DFT results

At the HSE06 hybrid DFT level, tetragonal Au₃Bi₂Ga (space group I4/mmm) shows a computed Eg of 0.00 eV.

According to r2SCAN0, rhombohedral Ca₂HgO₃ (space group R3̄m) has a computed Eg of 4.54 eV.

According to GW (G₀W₀@r2SCAN), orthorhombic BiHf₂NaO₆ (space group Imm2) (ε_[001] = +1%, uniaxial) has a computed Eg of 4.42 eV.

At the DFT-LDA level, PtCu2 (space group C2/m) shows a computed Eg of 0.00 eV.

According to PBEsol+DMFT, monoclinic Se₄Sn₂Te₂V (space group C2/m) (constrained to the VPt₂Se₄Te₂ lattice) has a computed Eg of 0.00 eV.

According to PBEsol0, rhombohedral Ge₃Lu₄O₁₄Si (space group R3̄m) has a computed Eg of 6.23 eV.

According to rMGGAC, InMnVBr6 (space group P312) has a computed Eg of 0.00 eV.

At the DFT (PBEsol) level, tetragonal BeLi₂S₄Sn (space group I4̄) (constrained to the Li₂BeSnSe₄ lattice) shows a computed Eg of 2.24 eV.

According to rVV10, monoclinic HfSe₄Ti (space group P2/m) (under 1 GPa) has a computed Eg of 0.00 eV.

According to HISS, MgCd3S2Se2 (space group R-3m) has a computed Eg of 1.22 eV.

When unstrained CaFeOS (polar hexagonal layered, CaZnOS type, P63mc) is measured, the band gap is 1.43 eV (powder, diffuse reflectance UV-visible spectroscopy). According to HISS, monoclinic CaFeOS (space group P2₁) ((100) in-plane biaxial strain of +2.4%, no out-of-plane cell relaxation) has a computed Eg of 3.91 eV.

When unstrained SiC (6H) is measured, the band gap is 3.02 eV (at low temperature). According to HSE06 hybrid DFT, 27R-SiC (space group R3m) (-2% uniaxial strain along [0001]) has a computed Eg of 2.82 eV.

According to HSEsol, Ba2Zn2SiGa (space group P-6m2) has a computed Eg of 0.00 eV.

According to HSE06 hybrid DFT, monoclinic HfNZr₂ (space group C2) (ε_[100] = +1%, uniaxial) has a computed Eg of 0.00 eV.

At the optB86b-vdW level, hexagonal Ag₃Zr (space group P6₃/mmc) shows a computed Eg of 0.00 eV.

According to HSE06 hybrid DFT, monoclinic AlPdTe₄ (space group C2/m) ((001) in-plane biaxial strain of -2.4%, no out-of-plane cell relaxation) has a computed Eg of 0.00 eV.

At the HSE06 hybrid DFT level, rhombohedral Ga₃In₂P₄Sb (space group R3m) ((0001) biaxial strain, ε = +1.6%) shows a computed Eg of 0.33 eV.

According to r2SCAN meta-GGA, monoclinic PtS₄Se₂Sn₂ (space group C2/m) ((100) biaxial strain, ε = -1%) has a computed Eg of 0.81 eV.

According to WC, SbAsP6 (space group R3) has a computed Eg of 0.87 eV.

At the evGW0@PBEsol level, KSnP (space group R3m) shows a computed Eg of 1.49 eV.

According to r2SCAN50, monoclinic AlAsPY (space group Cc) (remark: doubtful) has a computed Eg of 2.36 eV.

According to HSE06 hybrid DFT, Rb4Pt2S2TeSe (space group Cm) has a computed Eg of 2.06 eV.

At the r2SCAN meta-GGA level, Ge5C (space group P-6m2) (on the lattice of Si5C) shows a computed Eg of 0.00 eV.

At the HSE06 hybrid DFT level, cubic CuMg₂Sc (space group F4̄3m) shows a computed Eg of 0.00 eV.